Calculated properties

PET-OMat-S (machine-learned potential) predicts that GeSi₃C₃Sn (P3m1) (remark: without LO-TO splitting) has a top zone-centre optical mode of 786 1/cm.

MACE-MPA-0 (machine-learned potential) gives NbMoN₂ (P6₃/mmc) a c44 of 147.5 GPa.

PET-OMat-S (machine-learned potential) gives FeNiAgPb (P4mm) a mean atomic volume of 16.8 Å³ per atom.

r2SCAN predicts that Ti₃VAl₂C₂ (P3m1) (under biaxial strain of +2% in the (0001) plane, other dimensions fixed) has an elastic strain energy of 11.69 meV atom⁻¹ and an average of the two in-plane principal stresses (tension taken as positive) of 6.866 GPa.

PBEsol gives Pd₃AuCu₄ (Pmm2) (uniaxial strain ∥ [001]: -3%) (remark: doubtful: the k-mesh, or the interpolation on it, may be too coarse) a mean density of states in a window of roughly ±0.2 eV centred on EF of 0.413 states/eV per atom.

PBE predicts that a two-dimensional crystal of Al₆Se₅S has an electron affinity χ of 3.86 eV.

PET-OMAD-S (machine-learned potential) predicts that WMoAl₁₀ (P312) (uniaxial strain ∥ [11-20]: -1.5%) has an elastic strain energy of 2.338 meV atom⁻¹ and an applied uniaxial stress (σ > 0 for tension) of -3.394 GPa.

LDA gives CdSnSe₂ (P-6m2) (at 3 GPa) a mean density of states in a window of roughly ±0.2 eV centred on EF of 0.342 states/eV per atom.

PBE predicts that TiNbGe₄ (F222) (at 10 GPa) has a mean density of states in a window of roughly ±0.2 eV centred on EF of 0.318 states/eV per atom.

PBE0@PBE predicts that ZnSnO3 (C2/m) (at 6 GPa) has a calculated smallest direct gap of 3.316 eV. In experiments on ZnSnO3 (R-3) at ambient pressure, the band gap is 3.7 eV (powder, optical absorption).

HSE06 gives Al₃NSb₂ (I-4m2) (in the Al₃NAs₂ lattice) a calculated band-gap energy of 0.00 eV.

PBEsol+D3(BJ) gives Ca₃Cu₂O₄Cl₂ (I4/mmm) a calculated band-gap energy of 0.00 eV. As measured, it has a band gap of 1.4 eV (single crystal, 77 K, scanning tunnelling spectroscopy).